Calculated properties

formula  space group  case  experimental value  theory  remark  result
MgCd₄S₃Se₂  Cm  Mn_{Cd} defect (next to 4 Se), 1 in 12  -  DFT (PBEsol)  -  total spin magnetic moment of the cell 5 μB; maximum local spin moment 4.178 μB
Pd₄CuSn  C2/m  -  -  hybrid DFT (HSE06)  -  density of electronic states g(E) within roughly 0.4 eV on either side of the Fermi level 0.298 states/eV per atom
Ni₂Al₅  -  (001)-cut slab, about 10 Å thick, with Ti for the outermost Al  -  DFT (PBEsol)  -  work function φ 3.93 eV
BSe  R3̄m  -  -  HSE12  -  onset energy of strong light absorption (abs. coeff. 10/μm) 4.488 eV; optical reflectance for 589 nm light 20.00 %; n(589 nm) 2.618; extinction coefficient at 589 nm 0.000; n(193 nm) 3.494; extinction coefficient at 193 nm 1.280
U2Ru2Sn  P4/mbm  (100) surface, 3.7 Å film  -  DFT (r2SCAN)  -  work function φ 3.06 eV
cubic TiAl₃  -  In_{Ti} defect, 1 in 8  -  DFT (PBEsol)  -  density of electronic states g(E) within roughly 0.4 eV on either side of the Fermi level 0.546 states/eV per atom
Y8PSe4S3  R-3m  neutral C interstitial, 32-atom cell, from the pure elements  -  BEEF-vdW  doubtful: it includes the strain energy of another functional's geometry  E_form 2.30 eV
stannite Cu₂ZnGeS₄  -  Cr_{Cu} defect, 1 in 10  undoped Cu2ZnGeS4 (stannite, I-42m): band gap 2.25 eV (300 K, direct)  optB88-vdW  -  computed largest gap near E_F 0.244 eV; computed HOMO-LUMO energy gap ΔE_HL 0.000 eV
zinc-blende HgSe  -  -  a = 6.072 Å (diffraction)  DFT (r2SCAN)  -  a-axis lattice constant 6.185 Å
ScMnSi  -  (100)-cut slab, about 8 Å thick (on the ordered crystal's own axes), with Fe for the outermost Mn  -  hybrid DFT (HSE06)  -  density of electronic states g(E) within roughly 0.2 eV on either side of the Fermi level 0.360 states/eV per atom; spin polarisation in the vicinity of the Fermi level -39.15 %; maximum local spin moment 3.264 μB
Cs₂SbOF₅  I4mm  neutral V_{Cs} defect, 36-atom cell  -  DFT (PBEsol)  -  total spin magnetic moment of the cell 1 μB; maximum local spin moment 0.240 μB
Co₂IrPdSi₂  P4̄m2  -  -  MACE-MPA-0 (machine-learned potential)  -  mean atomic volume 13.8 Å^3/atom
WMoSiGe3  Cm  (010) surface, 9.8 Å film  -  hybrid DFT (HSE06)  doubtful: it includes the strain energy of another functional's geometry  E_surf 2.47 J/m²
(112̄0) Ta₂V₂CN₃ surface  P3m1  6.2 Å film  -  hybrid DFT (HSE06)  doubtful: it includes the strain energy of another functional's geometry  E_surf 1.23 J/m²
Cd2HgTe3  Cc  Al substituting for Hg, 1 in 6  -  TM  doubtful: it includes the strain energy of another functional's geometry  substitution energy E_sub 0.11 eV
(101) LaNi₄Zn₂ surface  I4/mmm  11.7 Å film  -  hybrid DFT (HSE06)  -  computed VBM–CBM gap 0.00 eV
Hf₄CuGa  P4/mcc  neutral Bᵢ defect, 24-atom cell  -  DFT (r2SCAN)  -  maximum change in position of a host atom 0.455 Å
Na₂ZrGe₂O₇  P1̄  F_{O} defect (site 4 of 7), 1 in 14  -  DFT (r2SCAN)  doubtful: differences from other cells or methods may come from unequal k-meshes, smearings or other settings  maximum local spin moment 0.145 μB
W₂AlInO₈  C2/c  -  -  CHGNet 0.3.0 (machine-learned potential)  -  bulk modulus B 166 GPa
Zr₂FeIn  -  (110)-cut slab, about 9 Å thick (on the ordered crystal's own axes), with Ga for the outermost In  -  DFT (r2SCAN)  -  work function φ 3.95 eV
Ta₄WC₂N₃  P3m1  neutral V_{W} defect, 40-atom cell, from the pure elements  -  r2SCAN+SOC  -  E_form 5.13 eV
(001) NaO₂Cl surface  C2/c  11.4 Å film  -  r2SCAN+rVV10  -  conduction band minimum below the vacuum level 2.35 eV
La₂PtPd₅  Pbam  Co_{Pt} defect, 1 in 4  -  DFT (PBEsol)  -  density of electronic states g(E) within roughly 0.4 eV on either side of the Fermi level 0.425 states/eV per atom; spin polarisation in the vicinity of the Fermi level -32.44 %; total spin magnetic moment of the cell 1.806 μB; maximum local spin moment 1.552 μB
L21 TaCo₂Al  -  -  saturation moment per atom 0.375 μB (L2_1)  HISS  -  net spin moment 0.51 μB per atom